DFT results

When half-Heusler ZrCoAs (temperature: 300) is calculated with Boltzmann equation in r2SCAN, the orientationally averaged κ_lat at room temperature from r2SCAN is 23.4 W m-1 K-1, the 300 K lattice thermal conductivity (LTC) in the lowest-κ direction from r2SCAN Boltzmann transport calculations is 23.39 W m-1 K-1, the κL,max/κL,min at room temperature (r2SCAN, BTE) is 1.00, the average relative linewidth ⟨Γ/ω⟩ at room temperature from the r2SCAN phonon Boltzmann equation is 0.43 % and the wave-like tunneling fraction of the lattice thermal conductivity at room temperature from the Boltzmann transport equation with r2SCAN is 0.45 %.
We ran Boltzmann equation in r2SCAN on Li2BeSiO4 [I-4] (temperature: 300) and found that its orientationally averaged κ_lat at room temperature from r2SCAN is 29.6 W m-1 K-1, its 300 K lattice thermal conductivity (LTC) in the lowest-κ direction from r2SCAN Boltzmann transport calculations is 27.99 W m-1 K-1, its κL,max/κL,min at room temperature (r2SCAN, BTE) is 1.18, its average relative linewidth ⟨Γ/ω⟩ at room temperature from the r2SCAN phonon Boltzmann equation is 0.66 % and its wave-like tunneling fraction of the lattice thermal conductivity at room temperature from the Boltzmann transport equation with r2SCAN is 0.99 %.
When SbBO4 [I4_1/amd, tetragonal] (temperature: 300) is calculated with Boltzmann equation in r2SCAN, the orientationally averaged κ_lat at room temperature from r2SCAN is 24.2 W m-1 K-1, the 300 K lattice thermal conductivity (LTC) in the lowest-κ direction from r2SCAN Boltzmann transport calculations is 22.18 W m-1 K-1, the κL,max/κL,min at room temperature (r2SCAN, BTE) is 1.28, the average relative linewidth ⟨Γ/ω⟩ at room temperature from the r2SCAN phonon Boltzmann equation is 0.98 % and the wave-like tunneling fraction of the lattice thermal conductivity at room temperature from the Boltzmann transport equation with r2SCAN is 1.90 %.
When ordered Ga0.25Al0.75As [P-43m, cubic] (temperature: 300) is calculated with Boltzmann equation in r2SCAN, the orientationally averaged κ_lat at room temperature from r2SCAN is 48.5 W m-1 K-1, the 300 K lattice thermal conductivity (LTC) in the lowest-κ direction from r2SCAN Boltzmann transport calculations is 48.48 W m-1 K-1, the κL,max/κL,min at room temperature (r2SCAN, BTE) is 1.00, the average relative linewidth ⟨Γ/ω⟩ at room temperature from the r2SCAN phonon Boltzmann equation is 0.31 % and the wave-like tunneling fraction of the lattice thermal conductivity at room temperature from the Boltzmann transport equation with r2SCAN is 0.53 %.
When Zn2PdO3 [P-4m2, tetragonal] (temperature: 300) is calculated with Boltzmann equation in r2SCAN, the orientationally averaged κ_lat at room temperature from r2SCAN is 28.0 W m-1 K-1, the 300 K lattice thermal conductivity (LTC) in the lowest-κ direction from r2SCAN Boltzmann transport calculations is 18.46 W m-1 K-1, the κL,max/κL,min at room temperature (r2SCAN, BTE) is 1.78, the average relative linewidth ⟨Γ/ω⟩ at room temperature from the r2SCAN phonon Boltzmann equation is 0.65 % and the wave-like tunneling fraction of the lattice thermal conductivity at room temperature from the Boltzmann transport equation with r2SCAN is 0.77 %.
When CsFeAl2F9 [C2/c, monoclinic] (temperature: 300) is calculated with Boltzmann equation in r2SCAN (remark: without scattering by spins), the orientationally averaged κ_lat at room temperature from r2SCAN is 2.45 W m-1 K-1, the 300 K lattice thermal conductivity (LTC) in the lowest-κ direction from r2SCAN Boltzmann transport calculations is 1.98 W m-1 K-1 and the κL,max/κL,min at room temperature (r2SCAN, BTE) is 1.48.
We ran Boltzmann equation in r2SCAN on AuAlO2 [R-3m] (temperature: 300) and found that its orientationally averaged κ_lat at room temperature from r2SCAN is 38.4 W m-1 K-1, its 300 K lattice thermal conductivity (LTC) in the lowest-κ direction from r2SCAN Boltzmann transport calculations is 34.56 W m-1 K-1, its κL,max/κL,min at room temperature (r2SCAN, BTE) is 1.17, its average relative linewidth ⟨Γ/ω⟩ at room temperature from the r2SCAN phonon Boltzmann equation is 0.79 % and its wave-like tunneling fraction of the lattice thermal conductivity at room temperature from the Boltzmann transport equation with r2SCAN is 0.39 %.
Experiment gives B2O3 (amorphous) a thermal conductivity of 0.58 W/(m K) (300 K). When boron oxide [Imm2, orthorhombic] (temperature: 300) is calculated with Boltzmann equation in r2SCAN, the orientationally averaged κ_lat at room temperature from r2SCAN is 140.4 W m-1 K-1, the 300 K lattice thermal conductivity (LTC) in the lowest-κ direction from r2SCAN Boltzmann transport calculations is 100.52 W m-1 K-1, the κL,max/κL,min at room temperature (r2SCAN, BTE) is 1.98, the average relative linewidth ⟨Γ/ω⟩ at room temperature from the r2SCAN phonon Boltzmann equation is 0.38 % and the wave-like tunneling fraction of the lattice thermal conductivity at room temperature from the Boltzmann transport equation with r2SCAN is 0.20 %.
We ran Boltzmann equation in r2SCAN on GdRuZnB6 [Pbam, orthorhombic] (temperature: 300) (remark: without scattering by spins) and found that its orientationally averaged κ_lat at room temperature from r2SCAN is 8.2 W m-1 K-1, its 300 K lattice thermal conductivity (LTC) in the lowest-κ direction from r2SCAN Boltzmann transport calculations is 5.14 W m-1 K-1 and its κL,max/κL,min at room temperature (r2SCAN, BTE) is 2.50.
When zinc-blende ruthenium carbide (temperature: 300) is calculated with Boltzmann equation in r2SCAN, the orientationally averaged κ_lat at room temperature from r2SCAN is 134.0 W m-1 K-1, the 300 K lattice thermal conductivity (LTC) in the lowest-κ direction from r2SCAN Boltzmann transport calculations is 133.99 W m-1 K-1, the κL,max/κL,min at room temperature (r2SCAN, BTE) is 1.00, the average relative linewidth ⟨Γ/ω⟩ at room temperature from the r2SCAN phonon Boltzmann equation is 0.26 % and the wave-like tunneling fraction of the lattice thermal conductivity at room temperature from the Boltzmann transport equation with r2SCAN is 0.09 %.
When TaIrGe [F-43m] (temperature: 300) is calculated with Boltzmann equation in r2SCAN, the orientationally averaged κ_lat at room temperature from r2SCAN is 34.8 W m-1 K-1, the 300 K lattice thermal conductivity (LTC) in the lowest-κ direction from r2SCAN Boltzmann transport calculations is 34.78 W m-1 K-1, the κL,max/κL,min at room temperature (r2SCAN, BTE) is 1.00, the average relative linewidth ⟨Γ/ω⟩ at room temperature from the r2SCAN phonon Boltzmann equation is 0.22 % and the wave-like tunneling fraction of the lattice thermal conductivity at room temperature from the Boltzmann transport equation with r2SCAN is 0.38 %.
When stannite-type CuZn2GaS4 (temperature: 300) is calculated with Boltzmann equation in r2SCAN, the orientationally averaged κ_lat at room temperature from r2SCAN is 16.0 W m-1 K-1, the 300 K lattice thermal conductivity (LTC) in the lowest-κ direction from r2SCAN Boltzmann transport calculations is 15.86 W m-1 K-1, the κL,max/κL,min at room temperature (r2SCAN, BTE) is 1.02, the average relative linewidth ⟨Γ/ω⟩ at room temperature from the r2SCAN phonon Boltzmann equation is 2.29 % and the wave-like tunneling fraction of the lattice thermal conductivity at room temperature from the Boltzmann transport equation with r2SCAN is 1.29 %.
When BaSnGe [Pnma, orthorhombic] (temperature: 300) is calculated with Boltzmann equation in r2SCAN, the orientationally averaged κ_lat at room temperature from r2SCAN is 0.75 W m-1 K-1, the 300 K lattice thermal conductivity (LTC) in the lowest-κ direction from r2SCAN Boltzmann transport calculations is 0.62 W m-1 K-1, the κL,max/κL,min at room temperature (r2SCAN, BTE) is 1.53, the average relative linewidth ⟨Γ/ω⟩ at room temperature from the r2SCAN phonon Boltzmann equation is 2.65 % and the wave-like tunneling fraction of the lattice thermal conductivity at room temperature from the Boltzmann transport equation with r2SCAN is 13.71 %.
We ran Boltzmann equation in r2SCAN on PaTa2B3O12 [C2/c, monoclinic] (temperature: 300) and found that its orientationally averaged κ_lat at room temperature from r2SCAN is 14.5 W m-1 K-1, its 300 K lattice thermal conductivity (LTC) in the lowest-κ direction from r2SCAN Boltzmann transport calculations is 12.31 W m-1 K-1, its κL,max/κL,min at room temperature (r2SCAN, BTE) is 1.37, its average relative linewidth ⟨Γ/ω⟩ at room temperature from the r2SCAN phonon Boltzmann equation is 0.88 % and its wave-like tunneling fraction of the lattice thermal conductivity at room temperature from the Boltzmann transport equation with r2SCAN is 3.67 %.
When Zn15In2P12 [C2/c, monoclinic] (temperature: 300) is calculated with Boltzmann equation in r2SCAN, the orientationally averaged κ_lat at room temperature from r2SCAN is 0.67 W m-1 K-1, the 300 K lattice thermal conductivity (LTC) in the lowest-κ direction from r2SCAN Boltzmann transport calculations is 0.50 W m-1 K-1, the κL,max/κL,min at room temperature (r2SCAN, BTE) is 1.51, the average relative linewidth ⟨Γ/ω⟩ at room temperature from the r2SCAN phonon Boltzmann equation is 7.09 % and the wave-like tunneling fraction of the lattice thermal conductivity at room temperature from the Boltzmann transport equation with r2SCAN is 65.62 %.
When GaGe2Si4As [Pmm2, orthorhombic] (temperature: 300) is calculated with Boltzmann equation in r2SCAN, the orientationally averaged κ_lat at room temperature from r2SCAN is 50.0 W m-1 K-1, the 300 K lattice thermal conductivity (LTC) in the lowest-κ direction from r2SCAN Boltzmann transport calculations is 39.70 W m-1 K-1, the κL,max/κL,min at room temperature (r2SCAN, BTE) is 1.48, the average relative linewidth ⟨Γ/ω⟩ at room temperature from the r2SCAN phonon Boltzmann equation is 0.40 % and the wave-like tunneling fraction of the lattice thermal conductivity at room temperature from the Boltzmann transport equation with r2SCAN is 0.16 %.
Experiment gives GeO2 (P42/mnm) a thermal conductivity of 52.9 W/(m K) (film, 1100 nm, along c, 300 K, time-domain thermoreflectance). We ran Boltzmann equation in r2SCAN on beta-cristobalite-type GeO2 [I-42d] (temperature: 300) and found that its orientationally averaged κ_lat at room temperature from r2SCAN is 10.9 W m-1 K-1, its 300 K lattice thermal conductivity (LTC) in the lowest-κ direction from r2SCAN Boltzmann transport calculations is 8.09 W m-1 K-1, its κL,max/κL,min at room temperature (r2SCAN, BTE) is 1.52, its average relative linewidth ⟨Γ/ω⟩ at room temperature from the r2SCAN phonon Boltzmann equation is 1.65 % and its wave-like tunneling fraction of the lattice thermal conductivity at room temperature from the Boltzmann transport equation with r2SCAN is 1.80 %.
We ran Boltzmann equation in r2SCAN on Y5NbMo2O16 [P2/c, monoclinic] (temperature: 300) and found that its orientationally averaged κ_lat at room temperature from r2SCAN is 2.28 W m-1 K-1, its 300 K lattice thermal conductivity (LTC) in the lowest-κ direction from r2SCAN Boltzmann transport calculations is 1.91 W m-1 K-1, its κL,max/κL,min at room temperature (r2SCAN, BTE) is 1.52, its mean fractional phonon linewidth ⟨Γ/ω⟩ at room temperature from r²SCAN is 3.0 % and its wave-like tunneling fraction of the lattice thermal conductivity at room temperature from the Boltzmann transport equation with r2SCAN is 32.10 %.
We ran Boltzmann equation in r2SCAN on RuOsBe2Ge2 [P4mm, tetragonal] (temperature: 300) and found that its orientationally averaged κ_lat at room temperature from r2SCAN is 20.1 W m-1 K-1, its 300 K lattice thermal conductivity (LTC) in the lowest-κ direction from r2SCAN Boltzmann transport calculations is 14.36 W m-1 K-1, its κL,max/κL,min at room temperature (r2SCAN, BTE) is 1.60, its average relative linewidth ⟨Γ/ω⟩ at room temperature from the r2SCAN phonon Boltzmann equation is 0.53 % and its wave-like tunneling fraction of the lattice thermal conductivity at room temperature from the Boltzmann transport equation with r2SCAN is 0.42 %.
We ran Boltzmann equation in r2SCAN on MgAlPS [R3m] (temperature: 300) and found that its orientationally averaged κ_lat at room temperature from r2SCAN is 41.2 W m-1 K-1, its 300 K lattice thermal conductivity (LTC) in the lowest-κ direction from r2SCAN Boltzmann transport calculations is 32.12 W m-1 K-1, its κL,max/κL,min at room temperature (r2SCAN, BTE) is 1.43, its average relative linewidth ⟨Γ/ω⟩ at room temperature from the r2SCAN phonon Boltzmann equation is 0.45 % and its wave-like tunneling fraction of the lattice thermal conductivity at room temperature from the Boltzmann transport equation with r2SCAN is 0.24 %.
As measured, YVO4 (I41/amd) has a thermal conductivity of 7 W/(m K) (single crystal, along a, undoped, approximate literature average). We ran Boltzmann equation in r2SCAN on wakefieldite (yttrium orthovanadate) (temperature: 300) and found that its orientationally averaged κ_lat at room temperature from r2SCAN is 9.2 W m-1 K-1, its 300 K lattice thermal conductivity (LTC) in the lowest-κ direction from r2SCAN Boltzmann transport calculations is 8.10 W m-1 K-1, its κL,max/κL,min at room temperature (r2SCAN, BTE) is 1.42, its average relative linewidth ⟨Γ/ω⟩ at room temperature from the r2SCAN phonon Boltzmann equation is 1.89 % and its wave-like tunneling fraction of the lattice thermal conductivity at room temperature from the Boltzmann transport equation with r2SCAN is 4.91 %.
When ZnGa2SnN4 [I-4, tetragonal] (temperature: 300) is calculated with Boltzmann equation in r2SCAN, the orientationally averaged κ_lat at room temperature from r2SCAN is 63.2 W m-1 K-1, the 300 K lattice thermal conductivity (LTC) in the lowest-κ direction from r2SCAN Boltzmann transport calculations is 62.88 W m-1 K-1, the κL,max/κL,min at room temperature (r2SCAN, BTE) is 1.02, the average relative linewidth ⟨Γ/ω⟩ at room temperature from the r2SCAN phonon Boltzmann equation is 0.32 % and the wave-like tunneling fraction of the lattice thermal conductivity at room temperature from the Boltzmann transport equation with r2SCAN is 0.13 %.
When NaDyF4 [P3, trigonal] (temperature: 300) is calculated with Boltzmann equation in r2SCAN, the orientationally averaged κ_lat at room temperature from r2SCAN is 2.14 W m-1 K-1, the 300 K lattice thermal conductivity (LTC) in the lowest-κ direction from r2SCAN Boltzmann transport calculations is 1.97 W m-1 K-1, the κL,max/κL,min at room temperature (r2SCAN, BTE) is 1.25 and the mean fractional phonon linewidth ⟨Γ/ω⟩ at room temperature from r²SCAN is 3.6 %.
We ran Boltzmann equation in r2SCAN on actinium oxide [P-3m1, trigonal] (temperature: 300) and found that its orientationally averaged κ_lat at room temperature from r2SCAN is 3.65 W m-1 K-1, its 300 K lattice thermal conductivity (LTC) in the lowest-κ direction from r2SCAN Boltzmann transport calculations is 3.37 W m-1 K-1, its κL,max/κL,min at room temperature (r2SCAN, BTE) is 1.12, its average relative linewidth ⟨Γ/ω⟩ at room temperature from the r2SCAN phonon Boltzmann equation is 3.45 % and its wave-like tunneling fraction of the lattice thermal conductivity at room temperature from the Boltzmann transport equation with r2SCAN is 5.14 %.
We ran Boltzmann equation in r2SCAN on ScSbO4 [Cmmm, orthorhombic] (temperature: 300) and found that its orientationally averaged κ_lat at room temperature from r2SCAN is 34.3 W m-1 K-1, its 300 K lattice thermal conductivity (LTC) in the lowest-κ direction from r2SCAN Boltzmann transport calculations is 19.92 W m-1 K-1, its κL,max/κL,min at room temperature (r2SCAN, BTE) is 2.64, its average relative linewidth ⟨Γ/ω⟩ at room temperature from the r2SCAN phonon Boltzmann equation is 0.94 % and its wave-like tunneling fraction of the lattice thermal conductivity at room temperature from the Boltzmann transport equation with r2SCAN is 0.81 %.
We ran Boltzmann equation in r2SCAN on BeB2O4 [I-4] (temperature: 300) and found that its orientationally averaged κ_lat at room temperature from r2SCAN is 147.5 W m-1 K-1, its 300 K lattice thermal conductivity (LTC) in the lowest-κ direction from r2SCAN Boltzmann transport calculations is 133.72 W m-1 K-1, its κL,max/κL,min at room temperature (r2SCAN, BTE) is 1.31, its average relative linewidth ⟨Γ/ω⟩ at room temperature from the r2SCAN phonon Boltzmann equation is 0.21 % and its wave-like tunneling fraction of the lattice thermal conductivity at room temperature from the Boltzmann transport equation with r2SCAN is 0.07 %.
We ran Boltzmann equation in r2SCAN on ordered Ga1.25Al0.75O3 [Cm, monoclinic] (temperature: 300) and found that its orientationally averaged κ_lat at room temperature from r2SCAN is 18.6 W m-1 K-1, its 300 K lattice thermal conductivity (LTC) in the lowest-κ direction from r2SCAN Boltzmann transport calculations is 13.15 W m-1 K-1, its κL,max/κL,min at room temperature (r2SCAN, BTE) is 2.08, its average relative linewidth ⟨Γ/ω⟩ at room temperature from the r2SCAN phonon Boltzmann equation is 1.01 % and its wave-like tunneling fraction of the lattice thermal conductivity at room temperature from the Boltzmann transport equation with r2SCAN is 2.30 %.
Measurements on ZnS (zincblende, F-43m) find a thermal conductivity of 26.4 W/(m K) (273 K, mineral). We ran Boltzmann equation in r2SCAN on 4H-ZnS [P63mc] (temperature: 300) and found that its orientationally averaged κ_lat at room temperature from r2SCAN is 30.9 W m-1 K-1, its 300 K lattice thermal conductivity (LTC) in the lowest-κ direction from r2SCAN Boltzmann transport calculations is 30.05 W m-1 K-1, its κL,max/κL,min at room temperature (r2SCAN, BTE) is 1.04, its average relative linewidth ⟨Γ/ω⟩ at room temperature from the r2SCAN phonon Boltzmann equation is 1.83 % and its wave-like tunneling fraction of the lattice thermal conductivity at room temperature from the Boltzmann transport equation with r2SCAN is 0.52 %.
When Zn2MnS3 [Imm2, orthorhombic] (temperature: 300) is calculated with Boltzmann equation in r2SCAN (remark: without scattering by spins), the orientationally averaged κ_lat at room temperature from r2SCAN is 24.4 W m-1 K-1, the 300 K lattice thermal conductivity (LTC) in the lowest-κ direction from r2SCAN Boltzmann transport calculations is 23.09 W m-1 K-1 and the κL,max/κL,min at room temperature (r2SCAN, BTE) is 1.09.
When CdSnP2 (I-42d) is measured, the thermal conductivity is 14 W/(m K) (chalcopyrite, 300 K). When chalcopyrite CdSnP2 [I-42d] (temperature: 300) is calculated with Boltzmann equation in r2SCAN, the orientationally averaged κ_lat at room temperature from r2SCAN is 17.1 W m-1 K-1, the 300 K lattice thermal conductivity (LTC) in the lowest-κ direction from r2SCAN Boltzmann transport calculations is 16.90 W m-1 K-1, the κL,max/κL,min at room temperature (r2SCAN, BTE) is 1.04, the average relative linewidth ⟨Γ/ω⟩ at room temperature from the r2SCAN phonon Boltzmann equation is 0.48 % and the wave-like tunneling fraction of the lattice thermal conductivity at room temperature from the Boltzmann transport equation with r2SCAN is 0.60 %.
We ran Boltzmann equation in r2SCAN on normal spinel Mg2SnO4 [Fd-3m] (temperature: 300) and found that its orientationally averaged κ_lat at room temperature from r2SCAN is 27.7 W m-1 K-1, its 300 K lattice thermal conductivity (LTC) in the lowest-κ direction from r2SCAN Boltzmann transport calculations is 27.66 W m-1 K-1, its κL,max/κL,min at room temperature (r2SCAN, BTE) is 1.00, its average relative linewidth ⟨Γ/ω⟩ at room temperature from the r2SCAN phonon Boltzmann equation is 1.16 % and its wave-like tunneling fraction of the lattice thermal conductivity at room temperature from the Boltzmann transport equation with r2SCAN is 4.03 %.
We ran Boltzmann equation in r2SCAN on MgCd2Sb2 [P4_2/nmc, tetragonal] (temperature: 300) and found that its orientationally averaged κ_lat at room temperature from r2SCAN is 0.70 W m-1 K-1, its 300 K lattice thermal conductivity (LTC) in the lowest-κ direction from r2SCAN Boltzmann transport calculations is 0.61 W m-1 K-1, its κL,max/κL,min at room temperature (r2SCAN, BTE) is 1.22, its average relative linewidth ⟨Γ/ω⟩ at room temperature from the r2SCAN phonon Boltzmann equation is 6.51 % and its wave-like tunneling fraction of the lattice thermal conductivity at room temperature from the Boltzmann transport equation with r2SCAN is 31.49 %.